Computed values

| formula | space group | system | functional | remark | result | experiment |
|---|---|---|---|---|---|---|
| TaPb2YO6 | P4/mmm, #123 | - | DFT-PBE | doubtful | hole mass (harmonic mean over directions) 0.737 m_e | - |
| Mn3RhN | Pm-3m | +3.6% biaxial strain in the (001) plane, other dimensions held | SevenNet-0 (machine-learned potential) | - | energy relative to the unstrained cell 25.09 meV/atom; mean in-plane stress, positive in tension 10.20 GPa | - |
| ReSnSe4 | P2/m, #10 | P = 1 GPa | DFT-PBE | - | computed band gap 0.00 eV | - |
| ZnSnS3 | P3m1 | started as P3m1 | PBE+D3(BJ) | - | lattice constant a 3.767 Å; lattice constant c 9.036 Å; density 4.190 g/cm³; mean distance to the nearest neighbour 2.446 Å; shortest distance from Sn to another atom 2.602 Å | - |
| SnSi3Ge4 | Amm2, #38 | biaxial ε∥ = -1.2%, (010) plane | DFT-PBE | - | volume 23.5 Å³ per atom | - |
| YPaO4 | I41/amd | +4.5% biaxial strain in the (001) plane | AM05 | - | mean electron mass 2.60 electron masses | - |
| Sr2TiMnO6 | Fm-3m | - | DFT (LDA) | - | volume 10.9 Å³ per atom | - |
| ZrPbLi2Se4 | Pmm2, #25 | - | PET-OMat-S (machine-learned potential) | - | lowest optical phonon at the zone centre (negative if imaginary) -67.98 cm⁻¹ | - |
| W2RbO6 | Fd-3m, #227 | biaxial ε∥ = +0.8%, (001) plane | PET-OMAD-S (machine-learned potential) | - | energy relative to the unstrained cell 1.478 meV/atom; mean in-plane stress, positive in tension 1.889 GPa | - |
| Sb2Se3 | - | freestanding sheet | DFT-PBEsol | - | hole mass (harmonic mean over directions) 0.540 m_e | - |
| Al3Ga4InSb8 | R3m, #160 | - | PBE+D4 | doubtful: it includes the strain energy of another functional's geometry | energy of formation -0.06 eV per atom | - |
| SnHf2Sr3O9 | P4/mmm, #123 | - | DFT-PBEsol | - | computed band gap 2.66 eV | - |
| Nb2Te3Se | P3m1, #156 | - | PBE+D3(BJ) | - | density 7.555 g/cm³; mean distance to the nearest neighbour 2.717 Å; lattice constant a 3.578 Å; lattice constant c 12.84 Å; mean distance from the Te site to its 3 nearest neighbours 2.777 Å | - |
| Ag2S | Fm-3m, #225 | - | MS2 | - | computed band gap 0.00 eV | Ag2S (P21/c): band gap 1.1 eV (approximate value) |
| TiZrN2 | R-3m, #166 | - | PET-OMAD-S (machine-learned potential) | - | energy relative to the C2/m structure -14.88 meV/atom | - |
| NiCoSi4 | R-3m, #166 | - | DFT (r2SCAN) | - | volume 12.6 Å³ per atom | - |
| FeNi3 | R-3m, #166 | biaxial ε∥ = +2%, (0001) plane | DFT-PBEsol | - | density of states within about 0.2 eV of the Fermi level 1.245 states/eV per atom; mean Fermi velocity 2.597 10⁵ m/s; spin polarisation near the Fermi level -70.34 %; largest spin moment on one atom 2.507 μB; energy relative to the unstrained cell 11.30 meV/atom; mean in-plane stress, positive in tension 8.390 GPa | unstrained FeNi3 (phase not stated): ordered moment 2.91 μB (for Fe) |
| SnTiFe2H2 | Amm2 | - | DFT (r2SCAN) | doubtful | net moment 0.46 μB per atom | - |
| V3O2F4 | Pmn21, #31 | - | DFT-PBE | doubtful: the gap is so narrow that the bands may be inverted | mean electron mass 2.91 electron masses | - |
| AlSc6YN8 | C2/m, #12 | [001] axis strained uniaxially by +1.6% | PET-OMAD-S (machine-learned potential) | - | volume 11.3 Å³ per atom | - |
| ZrHfSr2O6 | Fm-3m, #225 | P = 3 GPa | DFT-PBEsol | - | volume 13.7 Å³ per atom | - |
| SnCuO2 | - | freestanding sheet | DFT-PBEsol | - | work function 5.02 eV | - |
| MoWN2 | P63/mmc, #194 | biaxial ε∥ = +0.8%, (0001) plane | PET-MAD-S 1.6 (machine-learned potential) | - | energy relative to the unstrained cell 2.295 meV/atom; mean in-plane stress, positive in tension 4.476 GPa | - |
| Ga2PbTe4 | I-4m2, #119 | P = 3 GPa | PET-MAD-S 1.6 (machine-learned potential) | - | volume 29.5 Å³ per atom | - |
| InScN2 | R-3m, #166 | - | DFT-PBE | - | mean electron mass 0.72 electron masses | - |
| rutile GeO2 | - | +1.6% biaxial strain parallel to (001), zero out-of-plane strain | DFT (LDA) | - | mean distance to the nearest neighbour 1.875 Å; shortest distance from Ge to its first shell of neighbours 1.875 Å; longest distance from Ge to its first shell of neighbours 1.929 Å | - |
| Ta2LuYO8 | C2, #5 | [010] axis strained uniaxially by +1% | DFT-PBEsol | - | mean electron mass 1.44 electron masses | - |
| LiNbO3-type SnMgO3 | - | [0001] axis strained uniaxially by -1% | DFT-PBEsol | - | volume 11.1 Å³ per atom | - |
| Bi2STe2 | R3m, #160 | - | PBE+D3(BJ) | - | energy of formation -0.28 eV per atom | - |
| rutile WO2 | P42/mnm, #136 | biaxial ε∥ = +1.2%, (001) plane | DFT-PBEsol | - | energy relative to the unstrained cell 6.553 meV/atom; mean in-plane stress, positive in tension 8.207 GPa | - |
| Ru2NbTi | P4/mmm, #123 | in the TiMoRu2 lattice | DFT-PBEsol | - | computed band gap 0.00 eV | - |
| niccolite (NiAs) | - | - | MACE-MPA-0 (machine-learned potential) | - | volume 14.6 Å³ per atom | volume 14.07 Å³/atom (diffraction) |